Compound; Symmetry; System; experiment; Functional; Result
Lu2 Mg1 N4 Zr1; I4/mmm; -; -; r²SCAN; atomic volume 12.4 Å³ per atom
Be1 Mn3 Nb2; P63/mmc; (10-13) facet; -; r²SCAN; surface energy γ 2.43 J/m2
HoVO4; I41/a; -; HoVO4 (I41/amd): volume 12.98 Å³/atom (diffraction); PBEsol; atomic volume 11.5 Å³ per atom
Cu1 Fe1 O5 Rh2; P-6m2; -; -; r2SCANh; ΔE_f -1.14 eV atom⁻¹
Au2 Cs2 Sn1; I41/amd; -; -; r²SCAN; "crystal density 6.76 g/cm^3; energy above the convex hull of competing phases 84 meV per atom; atomisation energy per atom 2.62 eV atom⁻¹"
Co1 Y1; R-3m; -; Co1 Y1 (amorphous): saturation moment per atom 0.3 μB (film, 4.2 K); r²SCAN; "max. atomic moment 1.61 μB; saturation magnetic polarisation J_s 0.00 T; absolute value of the spin polarization at E_F 0.00 %; energy gain of the FM state over the most stable alternative spin configuration -33 meV per magnetic atom"
Fe3 P2 W1; Pmn21; -; -; r²SCAN; magnetization μ_0M (r2SCAN) 0.00 T
NiCrO4; Cmcm; -; -; r²SCAN; ΔE_f -1.65 eV atom⁻¹
Ga1 Ge2 In1 Te1; R3m; (0001) facet; -; r2SCAN+rVV10; surface energy γ 0.24 J/m2
Ag5 Bi1 S3 Se1; P21; -; -; r2SCAN+rVV10; "crystal density 7.31 g/cm^3; energy above the convex hull of competing phases 37 meV per atom; atomisation energy per atom 3.20 eV atom⁻¹"
PtInSi2; Cmce; -; -; r²SCAN; calculated E_g 0.00 eV
Te3 Zn1 Zr1; P21/m; -; -; r2SCAN+rVV10; atomic volume 30.2 Å³ per atom
TaNb2O5; R-3m; -; -; r²SCAN; atomic volume 12.4 Å³ per atom
Mg1 O4 Y2; Cmc21; -; -; r²SCAN; atomic volume 12.4 Å³ per atom
Mn1 Se6 Ti2; P-31m; -; -; r2SCAN+rVV10; ΔE_f -1.08 eV atom⁻¹
RbAu (rubidium auride); P63/mmc; -; -; HSE06; calculated E_g 0.00 eV